{"compound": "CoPd3Ni4", "space_group": "I4/mmm, No. 139", "system": "(100)-oriented surface, 3.7 Å thick film", "method": "r2SCAN", "work function Φ [eV]": 4.83}
{"compound": "Ta2MoSi2", "space_group": "P4/mbm", "system": "Al substituting for Si, 1 in 12", "method": "r²SCAN-L", "DOS within ~0.4 eV of EF [states/eV per atom]": 0.576}
{"compound": "LiHSe", "space_group": "Cc", "system": "neutral Li vacancy, 72-atom cell, from the pure elements", "method": "LDA", "remark": "doubtful: it includes the strain energy of another functional's geometry", "E_f [eV]": 3.53}
{"compound": "ZrAuCu3Ni", "space_group": "R3m, No. 160", "method": "SevenNet-0 (machine-learned potential)", "G_VRH [GPa]": 40.73, "aggregate Young's modulus Y (VRH) [GPa]": 111.8, "highest Gamma-point phonon wavenumber of the calculated cell [cm-1]": 320.5, "ΔH_mix relative to ZrAuCu4 (F-43m) and ZrAuNi4 (F-43m) [meV atom⁻¹]": -14.94, "Poisson's ratio (Voigt–Reuss–Hill average)": 0.372, "longitudinal wave velocity of the polycrystalline aggregate [km/s]": 4.340}
{"compound": "Ti3CrCuTe8", "space_group": "R3m, No. 160", "method": "PBEsol", "DOS within ~0.4 eV of EF [states/eV per atom]": 0.484, "spin polarization around the Fermi energy [%]": -1.18, "max. atomic spin moment ms [μB]": 2.808, "ΔH_mix relative to Ti4CuTe8 (F-43m) and Cr4CuTe8 (F-43m) [meV atom⁻¹]": -4.272}
{"compound": "ScPdGa", "space_group": "Pnma", "system": "(001) surface, 11.2 Å film", "method": "r2SCAN", "surface energy σ [J/m2]": 1.89}
{"compound": "BaH2TeO2F4", "space_group": "Pmn21", "method": "RS-DDH", "theoretical largest Eg near the Fermi energy [eV]": 8.315, "theoretical energy gap between occupied and unoccupied states [eV]": 8.315, "experiment": "optical gap = 5.9 eV"}
{"compound": "HfZr3Se6Te2", "space_group": "P3m1", "system": "Sb substituting for Se (site 2 of 6), 1 in 24", "method": "rVV10", "DOS within ~0.4 eV of EF [states/eV per atom]": 0.250}